{"formula": "Ti2ZrHfSi4", "sg": "Pm", "xc": "DFT-PBEsol", "lattice constant a [Å]": 5.119, "lattice constant b [Å]": 3.689, "lattice constant c [Å]": 6.707, "density [g/cm³]": 6.265, "mean distance to the nearest neighbour [Å]": 2.522, "β of the conventional cell [°]": 91.14}
{"formula": "Mg3GeO4", "sg": "Cm", "case": "6 GPa", "xc": "rev-vdW-DF2", "lattice constant a [Å]": 4.221, "lattice constant b [Å]": 4.170, "lattice constant c [Å]": 9.502, "density [g/cm³]": 4.234, "mean distance to the nearest neighbour [Å]": 2.001, "shortest distance from Mg to its first shell of neighbours [Å]": 1.961}
{"formula": "BiAuF4", "sg": "Cmmm", "xc": "r2SCAN+D3(BJ)", "lattice constant a [Å]": 7.334, "lattice constant b [Å]": 8.081, "lattice constant c [Å]": 3.776, "density [g/cm³]": 7.152, "mean distance to the nearest neighbour [Å]": 2.284}
{"formula": "AlGa3P3As", "sg": "R3m", "case": "biaxially strained by -3% in the (11-20) plane", "xc": "DFT-PBEsol", "lattice constant a [Å]": 3.820, "lattice constant c [Å]": 36.97, "density [g/cm³]": 4.205, "mean distance to the nearest neighbour [Å]": 2.322, "shortest distance from As to its first shell of neighbours [Å]": 2.370, "longest distance from As to its first shell of neighbours [Å]": 2.399}
{"formula": "MoWSSe3", "sg": "P3m1", "case": "-1.6% uniaxial strain parallel to [11-20]", "xc": "PBE+D3(BJ)", "lattice constant a [Å]": 3.241, "lattice constant c [Å]": 25.27, "density [g/cm³]": 8.008, "mean distance to the nearest neighbour [Å]": 2.482, "shortest distance from S to its first shell of neighbours [Å]": 2.403, "longest distance from S to its first shell of neighbours [Å]": 2.423}
{"formula": "Ga3PAs2", "sg": "Imm2", "xc": "DFT-PBEsol", "lattice constant a [Å]": 3.948, "lattice constant b [Å]": 11.84, "lattice constant c [Å]": 5.584, "density [g/cm³]": 4.961, "mean distance to the nearest neighbour [Å]": 2.387}
{"formula": "B2 TiRu", "sg": "Pm-3m", "experimental value": "a = 3.06 Å", "xc": "DFT-PBE", "lattice constant a [Å]": 3.081, "density [g/cm³]": 8.459, "mean distance to the nearest neighbour [Å]": 2.668}
{"formula": "LaLuTe6", "sg": "Amm2", "case": "+1.2% uniaxial strain parallel to [100]", "xc": "PBE+D3(BJ)", "lattice constant a [Å]": 4.359, "lattice constant b [Å]": 4.285, "lattice constant c [Å]": 25.51, "density [g/cm³]": 7.525, "mean distance to the nearest neighbour [Å]": 3.107, "shortest distance from Lu to its first shell of neighbours [Å]": 3.118}
{"formula": "Cd5Se2Te3", "sg": "I-4m2", "xc": "DFT-PBEsol", "lattice constant a [Å]": 4.484, "lattice constant c [Å]": 31.49, "density [g/cm³]": 5.785, "mean distance to the nearest neighbour [Å]": 2.716, "shortest distance from Te to its first shell of neighbours [Å]": 2.790, "longest distance from Te to its first shell of neighbours [Å]": 2.794}
{"formula": "PbTiBa2O6", "sg": "Amm2", "xc": "DFT-r2SCAN", "lattice constant a [Å]": 8.177, "lattice constant b [Å]": 5.950, "lattice constant c [Å]": 6.007, "density [g/cm³]": 7.110, "mean distance to the nearest neighbour [Å]": 2.136}
{"formula": "NbTi4N5", "sg": "C2/m", "case": "biaxially strained by +0.75% in the (100) plane", "xc": "DFT-PBE", "lattice constant a [Å]": 10.03, "lattice constant b [Å]": 3.048, "lattice constant c [Å]": 7.490, "density [g/cm³]": 5.924, "mean distance to the nearest neighbour [Å]": 2.119, "shortest distance from Nb to its first shell of neighbours [Å]": 2.176}
{"formula": "Mg2SiGeO6", "sg": "Cm", "xc": "DFT-PBEsol", "lattice constant a [Å]": 10.88, "lattice constant b [Å]": 2.875, "lattice constant c [Å]": 6.395, "density [g/cm³]": 4.216, "mean distance to the nearest neighbour [Å]": 1.817, "β of the conventional cell [°]": 105.1}
{"formula": "SnSi2Ge3", "sg": "Imm2", "case": "biaxially strained by -1.2% in the (001) plane", "xc": "DFT-PBE", "lattice constant a [Å]": 4.046, "lattice constant b [Å]": 12.14, "lattice constant c [Å]": 5.861, "density [g/cm³]": 4.532, "mean distance to the nearest neighbour [Å]": 2.451, "shortest distance from Sn to its first shell of neighbours [Å]": 2.617}
{"formula": "BiAlS3", "sg": "R3c", "case": "at 0.5 GPa", "xc": "DFT-PBEsol", "lattice constant a [Å]": 6.608, "lattice constant c [Å]": 16.48, "density [g/cm³]": 5.310, "mean distance to the nearest neighbour [Å]": 2.457}
{"formula": "h-BN", "sg": "P63/mmc", "case": "at 1 GPa", "experimental value": "BN (hexagonal (h-BN), P63/mmc) at ambient pressure: a = 2.504, c = 6.661 Å; BN (hexagonal, P63/mmc) at ambient pressure: density = 2.27 g/cm³ (theoretical density)", "xc": "rev-vdW-DF2", "lattice constant a [Å]": 2.508, "lattice constant c [Å]": 6.390, "density [g/cm³]": 2.369, "mean distance to the nearest neighbour [Å]": 1.448, "shortest distance from B to its first shell of neighbours [Å]": 1.448, "longest distance from B to its first shell of neighbours [Å]": 1.448}
{"formula": "CrV2CSb", "sg": "Cmcm", "xc": "DFT-PBE", "lattice constant a [Å]": 3.085, "lattice constant b [Å]": 11.31, "lattice constant c [Å]": 7.758}
{"formula": "TiZrBa2O6", "sg": "P4/mmm", "case": "+2% uniaxial strain parallel to [110]", "xc": "DFT-PBEsol", "lattice constant a [Å]": 5.801, "lattice constant c [Å]": 4.084, "density [g/cm³]": 6.160, "mean distance to the nearest neighbour [Å]": 2.181, "shortest distance from Ti to its first shell of neighbours [Å]": 1.962, "longest distance from Ti to its first shell of neighbours [Å]": 2.042}
{"formula": "ZrGe2N4", "sg": "R3m", "case": "+3% uniaxial strain parallel to [0001]", "xc": "DFT-PBEsol", "lattice constant a [Å]": 5.988, "lattice constant c [Å]": 15.53, "density [g/cm³]": 6.043, "mean distance to the nearest neighbour [Å]": 1.975, "shortest distance from Ge to its first shell of neighbours [Å]": 1.864, "longest distance from Ge to its first shell of neighbours [Å]": 2.109}
{"formula": "OsCaO3", "sg": "I4/mcm", "xc": "DFT-PBE", "lattice constant a [Å]": 5.612, "lattice constant c [Å]": 7.650, "density [g/cm³]": 7.673, "mean distance to the nearest neighbour [Å]": 2.066, "shortest distance from Ca to its first shell of neighbours [Å]": 2.376, "longest distance from Ca to its first shell of neighbours [Å]": 2.376}
{"formula": "cubic perovskite strontium stannate", "case": "12 GPa", "experimental value": "SrSnO3 (orthorhombic, Pnma) at ambient pressure: density = 6.56 g/cm³ (powder, X-ray density)", "xc": "DFT-PBE", "lattice constant a [Å]": 4.012, "density [g/cm³]": 6.539, "mean distance to the nearest neighbour [Å]": 2.172, "mean distance from the Sn site to its 6 nearest neighbours [Å]": 2.006}
{"formula": "GST124 (GeSb2Te4)", "sg": "I-4m2", "case": "0.5 GPa", "experimental value": "GeSb2Te4 (stable, layered, R-3m) at ambient pressure: density = 6.467 g/cm³ (calculated from lattice parameters)", "xc": "DFT-PBE", "lattice constant a [Å]": 6.081, "lattice constant c [Å]": 12.03, "density [g/cm³]": 6.170, "mean distance to the nearest neighbour [Å]": 3.007, "shortest distance from Sb to its first shell of neighbours [Å]": 3.041, "longest distance from Sb to its first shell of neighbours [Å]": 3.058}
{"formula": "LaYHf2O7", "sg": "Imma", "case": "+1% biaxial strain in the (100) plane", "xc": "DFT-PBEsol", "lattice constant a [Å]": 7.392, "lattice constant b [Å]": 7.525, "lattice constant c [Å]": 10.66, "density [g/cm³]": 7.805, "mean distance to the nearest neighbour [Å]": 2.123, "shortest distance from O to its first shell of neighbours [Å]": 2.053}
{"formula": "PdV2O6", "sg": "R3", "xc": "PBE+U", "lattice constant a [Å]": 10.04, "lattice constant c [Å]": 11.86}
{"formula": "β-MgPd3", "sg": "Pm-3m", "xc": "DFT-PBEsol", "lattice constant a [Å]": 3.906, "density [g/cm³]": 9.576, "mean distance to the nearest neighbour [Å]": 2.762}
{"formula": "wurtzite magnesium telluride", "case": "1 GPa", "experimental value": "MgTe (wurtzite, P63mc) at ambient pressure: a = 4.54, c = 7.39 Å (298 K), density = 3.86 g/cm³ (calculated density)", "xc": "DFT-PBEsol", "lattice constant a [Å]": 4.519, "lattice constant c [Å]": 7.343, "density [g/cm³]": 3.885, "mean distance to the nearest neighbour [Å]": 2.761, "shortest distance from Mg to its first shell of neighbours [Å]": 2.761, "longest distance from Mg to its first shell of neighbours [Å]": 2.767}
{"formula": "GaInSc2O6", "sg": "R3", "case": "+1.2% uniaxial strain parallel to [11-20]", "xc": "DFT-PBEsol", "lattice constant a [Å]": 5.270, "lattice constant c [Å]": 14.14, "density [g/cm³]": 5.384, "mean distance to the nearest neighbour [Å]": 2.019, "shortest distance from In to its first shell of neighbours [Å]": 2.128, "longest distance from In to its first shell of neighbours [Å]": 2.278}
{"formula": "Fe2BSb", "sg": "P21", "xc": "DFT-PBE", "lattice constant a [Å]": 4.077, "lattice constant b [Å]": 5.023, "lattice constant c [Å]": 5.466, "density [g/cm³]": 7.270, "mean distance to the nearest neighbour [Å]": 2.171, "β of the conventional cell [°]": 94.71}
{"formula": "Mg2ZrTiO6", "sg": "P4/mmm", "case": "at 5 GPa, started as P4/mmm", "xc": "DFT-PBE", "lattice constant a [Å]": 5.545, "lattice constant c [Å]": 3.961, "density [g/cm³]": 3.868, "mean distance to the nearest neighbour [Å]": 2.097, "shortest distance from Ti to another atom [Å]": 1.897}
{"formula": "HfZrCN", "sg": "R3m", "case": "-2% biaxial strain in the (0001) plane", "xc": "DFT-PBE", "lattice constant a [Å]": 3.204, "lattice constant c [Å]": 16.24, "density [g/cm³]": 10.21, "mean distance to the nearest neighbour [Å]": 2.278, "shortest distance from Hf to its first shell of neighbours [Å]": 2.266, "longest distance from Hf to its first shell of neighbours [Å]": 2.285}
{"formula": "GaAlP2", "sg": "P3m1", "case": "6 GPa", "xc": "DFT-PBE", "lattice constant a [Å]": 3.798, "lattice constant c [Å]": 6.257, "density [g/cm³]": 3.371, "mean distance to the nearest neighbour [Å]": 2.330, "mean distance from the Al site to its 4 nearest neighbours [Å]": 2.331}
{"formula": "NbTi3O8", "sg": "Pmm2", "case": "-2.4% biaxial strain in the (010) plane", "xc": "DFT-r2SCAN", "lattice constant a [Å]": 3.765, "lattice constant b [Å]": 6.243, "lattice constant c [Å]": 8.733, "density [g/cm³]": 2.948, "mean distance to the nearest neighbour [Å]": 1.865, "shortest distance from Ti to its first shell of neighbours [Å]": 1.797}
{"formula": "InAlGa3Sb5", "sg": "Pm", "case": "+1% uniaxial strain along [001]", "xc": "DFT-PBEsol", "lattice constant a [Å]": 7.559, "lattice constant b [Å]": 4.407, "lattice constant c [Å]": 18.28, "density [g/cm³]": 5.286, "mean distance to the nearest neighbour [Å]": 2.675, "shortest distance from Sb to its first shell of neighbours [Å]": 2.658}